Simulation summary

* cubic titanium disulfide (Fd-3m): SOGGA ΔH_f -1.32 eV/atom; vs measured: TiS2 (P-3m1): formation enthalpy = -407 kJ/mol (powder, thermochemical tables of Kubaschewski et al.)
* rhombohedral MgLa₂HfO₆ (R-3): MS2 (remark: doubtful: it includes the strain energy of another functional's geometry) ΔH_f -3.54 eV/atom
* rhombohedral Sc₅AgSeS₇ (R3m): r2SCAN meta-GGA ΔH_f -1.93 eV/atom
* CdGePAs (I212121): SCAN (remark: doubtful: it includes the strain energy of another functional's geometry) ΔH_f -0.12 eV/atom
* tetragonal RbClF (I4/mmm): vdW-DF-cx ΔH_f -2.15 eV/atom
* orthorhombic VMoSe₃Te (Imm2): r2SCAN+D3(BJ) ΔH_f -0.67 eV/atom
* cubic ZrAuZn₂ (F-43m): PET-OMat-S (machine-learned potential) ΔH_f -0.37 eV/atom
* rhombohedral Cu₂Sb₃ (R-3c): SG4 (remark: doubtful: it includes the strain energy of another functional's geometry) ΔH_f 0.04 eV/atom